When cubic Mn3AlC (#221) (-2.4% uniaxial strain along [110]) is calculated with DFT (PBE), the volume is 10.9 Å^3/atom. When tetragonal Ba2SrPbHf4O12 (#139) (-2.4% uniaxial strain along [100]) is calculated with DFT (PBE), the volume is 14.4 Å^3/atom. We ran PET-MAD-S 1.6 (machine-learned potential) on rhombohedral Ti2CN (#166) (+0.8% uniaxial strain along [0001]) and found that its volume is 9.9 Å^3/atom. When monoclinic YSc4N5 (#12) (+1% biaxial strain in the (001) plane) is calculated with PET-OMat-S (machine-learned potential), the volume is 12.4 Å^3/atom. When cinnabar HgTe (P3121) (at 1 GPa) is calculated with DFT-LDA, the volume is 27.8 Å^3/atom. Experiment gives HgTe (F-43m) at ambient pressure a volume of 33.85 Å³/atom (diffraction). When monoclinic InGa3Al2N6 (#8) (-1% biaxial strain in the (001) plane) is calculated with DFT (PBEsol), the volume is 11.5 Å^3/atom. We ran MACE-MPA-0 (machine-learned potential) on tetragonal Ba2SbTaO6 (#123) and found that its volume is 15.6 Å^3/atom. We ran DFT (PBE) on rhombohedral KNiP3O9 (#146) and found that its volume is 15.2 Å^3/atom. In the lab, it shows a volume of 14.58 Å³/atom (diffraction). We ran DFT (PBE) on InGaN2 (P-4m2) and found that its volume is 14.0 Å^3/atom. We ran DFT (PBEsol) on Sn2Si3 (Imm2) and found that its volume is 25.2 Å^3/atom. When rhombohedral Mn3TeO6 (trimanganese tellurate) (#148) (-2.25% biaxial strain in the (11-20) plane) is calculated with PET-OMat-S (machine-learned potential) (remark: not the ground state), the volume is 12.4 Å^3/atom. When unstrained Mn3TeO6 (R-3) is measured, the volume is 12.11 Å³/atom (293 K, diffraction). When orthorhombic Hf2ZrNbO8 (#38) (-0.75% uniaxial strain along [100]) is calculated with DFT (PBEsol), the volume is 10.8 Å^3/atom. When tetragonal HfSnSi2O8 (#119) (-1.2% biaxial strain in the (001) plane) is calculated with MACE-MPA-0 (machine-learned potential), the volume is 10.8 Å^3/atom. When orthorhombic ordered GaP0.25As0.75 (#25) is calculated with DFT (PBE), the volume is 23.0 Å^3/atom. We ran GFN1-xTB (tight binding) on trigonal Ge5Sn7 (#156) and found that its volume is 29.5 Å^3/atom. We ran CHGNet 0.3.0 (machine-learned potential) on Ta3SnS6 (P63/mcm) (-1% biaxial strain in the (0001) plane) and found that its volume is 21.1 Å^3/atom. When rhombohedral Rb6Ir3CoO12 (#148) is calculated with PBE+U, the volume is 17.9 Å^3/atom. When trigonal ordered In0.5Ga0.5As (#156) is calculated with r2SCAN meta-GGA, the volume is 25.6 Å^3/atom. When tetragonal Rb3RuF6 (#139) is calculated with MACE-MPA-0 (machine-learned potential), the volume is 20.9 Å^3/atom. When cubic MoFe2Al (#225) is calculated with DFT (PBE) (remark: not the ground state), the volume is 12.5 Å^3/atom. When trigonal Hf3TiNb2N6 (#164) (+0.75% biaxial strain in the (0001) plane) is calculated with PET-OMat-S (machine-learned potential), the volume is 11.2 Å^3/atom. We ran DFT-LDA on NiAs-type titanium(II) selenide and found that its volume is 16.2 Å^3/atom. In the lab, TiSe (P63/mmc) shows a volume of 17.06 Å³/atom (diffraction). When rhombohedral Ga5Al3P4As4 (#160) is calculated with MACE-MPA-0 (machine-learned potential), the volume is 22.2 Å^3/atom. We ran MACE-MPA-0 (machine-learned potential) on rhombohedral MnSe (manganese monoselenide) (#166) (-1% biaxial strain in the (0001) plane) and found that its volume is 19.9 Å^3/atom. As measured, unstrained MnSe (P63mc) has a volume of 24.70 Å³/atom (diffraction). When tetragonal CaBi2Pb (#123) (-0.5% uniaxial strain along [100]) is calculated with r2SCAN meta-GGA, the volume is 30.7 Å^3/atom. When trigonal ordered SnS0.5Se1.5 (#156) is calculated with DFT-LDA, the volume is 23.8 Å^3/atom. We ran SevenNet-0 (machine-learned potential) on rhombohedral CsKH6SnO6 (#146) and found that its volume is 12.3 Å^3/atom. We ran DFT (PBE) on double perovskite barium yttrium tantalate (#225) and found that its volume is 15.4 Å^3/atom. We ran PET-OMAD-S (machine-learned potential) on La2Zr2O7 (Fd-3m) and found that its volume is 14.5 Å^3/atom. As measured, it has a volume of 14.26 Å³/atom (diffraction). We ran DFT (PBE) on monoclinic ordered AlP0.5As0.5 (#8) (+0.8% biaxial strain in the (001) plane) and found that its volume is 22.5 Å^3/atom. We ran SevenNet-l3i5 (machine-learned potential) on cubic Cr2CoGa (#225) and found that its volume is 12.4 Å^3/atom. We ran EAM (force field) on CoCu (C2/m) and found that its volume is 11.4 Å^3/atom.